Calculated properties

SrHBr (strontium hydride bromide) (P4/nmm), neutral missing Br atom, 24-atom simulation cell / DFT-PBEsol / net spin moment of the cell 0.999 μB / largest spin moment on one atom 0.028 μB
Ga8S3Se3Te2 (P3m1) / PBE+D3(BJ) (remark: doubtful: the gap is so narrow that the bands may be crossed or inverted) / calculated band gap 0.13 eV
WC-type tantalum carbide, (11-20) slab, 7.6 Å thick film / RPBE (remark: doubtful: it includes the strain energy of another functional's geometry) / surface energy 2.54 J/m² [experiment: TaC (phase not stated): mean surface energy 1.29 J/m² (1373 K)]
wurtzite aluminum phosphide (P63mc), neutral Al interstitial, 36-atom simulation cell, Al-rich chemical potentials / DFT-PBEsol / defect formation energy 2.96 eV
GeMn6NdSi5 (P6mm) / MACE-MPA-0 (machine-learned potential) / shear modulus (Hill average) 74.58 GPa / Young's modulus (Hill average) 184.3 GPa / highest zone-centre vibration of the computed cell 401.6 cm⁻¹ / energy of mixing from NdMn6Ge6 and NdMn6Si6 in the P6/mmm structure 10.37 meV/atom / Poisson's ratio (Hill average) 0.236 / longitudinal speed of sound in a polycrystal 5.830 km/s
MoCrSi2 (P21), (001) surface, 9.4 Å film / DFT-PBEsol / surface energy 2.50 J/m²
CoNi (R-3m), (10-10) slab, 3.5 Å thick film / AM05 / net moment 1.25 μB per atom
C15 Mo2Zr, Ta atom occupying a Zr lattice site, site fraction 1/8 / DFT (r2SCAN) / substitution energy 0.50 eV
Ruddlesden–Popper KLaO4Ti / hybrid DFT (HSE06) / calculated band gap 4.04 eV [experiment: band gap 4.09 eV (powder)]
PdPtS2Se2 (Pc), freestanding sheet, 1L nanosheet / rev-vdW-DF2 / energy of formation -0.17 eV per atom
PbZnO2 (P4mm), sheet, 3 layers / hybrid DFT (HSE06) (remark: doubtful) / electron affinity 3.37 eV
C49 titanium disilicide, neutral antisite Si on the Ti sublattice, 30-atom simulation cell / DFT (r2SCAN) / mean outward shift of the defect site's first shell of neighbours -0.003 Å / largest shift of a host atom 0.089 Å
L11 CuNi, (10-10) slab, 5.7 Å thick film / PET-OMat-S (machine-learned potential) / surface energy 2.07 J/m²
ZnTe (zinc telluride) (I-4m2), neutral antisite Zn on the Te sublattice, 32-atom simulation cell, +1.2% equibiaxial strain parallel to (001) / DFT-PBE / mean outward shift of the defect site's first shell of neighbours -0.069 Å / largest shift of a host atom 0.177 Å
HfN3NbTi (I4mm), (110) slab, 6.6 Å thick film / PET-OMat-S (machine-learned potential) / surface energy 1.08 J/m²
Ta4NbC5, (100) film, about 9 Å thick ({211} on the underlying cubic axes), with Hf for the outermost Ta / DFT-PBE / calculated band gap 0.00 eV
CdCs2O6S2 (R-3m) / DFT (LDA) / elastic constant C44 20.91 GPa / highest zone-centre vibration of the computed cell 937.6 cm⁻¹ / Poisson's ratio (Hill average) 0.295 / longitudinal speed of sound in a polycrystal 4.057 km/s / transverse speed of sound in a polycrystal 2.187 km/s / elastic Debye temperature 284.4 K
1T-hafnium diselenide, freestanding sheet, 3-layer slab / PBE+D3(BJ) / cleavage energy 0.46 J/m²
Cu3Pt (P2/m), (100) slab, 12.6 Å thick film / rev-vdW-DF2 / calculated band gap 0.00 eV [experiment: bulk Cu3Pt (disordered fcc (A1), Fm-3m): band gap 0 eV (metallic, no gap)]
hcp silver, (11-20) slab, 7.3 Å thick film / EAM (force field) / surface energy 0.76 J/m² [experiment: Ag (Fm-3m): mean surface energy 1.14 J/m² (crystal-vapour)]
ordered Mg2Si0.75Ge0.25 (Pm-3m) / DFT (r2SCAN) / bulk modulus 58 GPa
CSi3 (P3m1), (11-20) slab, 3.4 Å thick film / DFT (LDA) (remark: doubtful: the gap is so narrow that the bands may be crossed or inverted) / calculated band gap 0.14 eV
skippenite (Bi2Se2Te) (R-3m), freestanding sheet, 1L nanosheet / r²SCAN+D4 (remark: doubtful: it includes the strain energy of another functional's geometry) / energy of formation -0.30 eV per atom
Zn2SiO4 (I-42d), Sn substituting for Si, 1 in 4 / DFT (LDA) (remark: doubtful: it includes the strain energy of another functional's geometry) / substitution energy 4.99 eV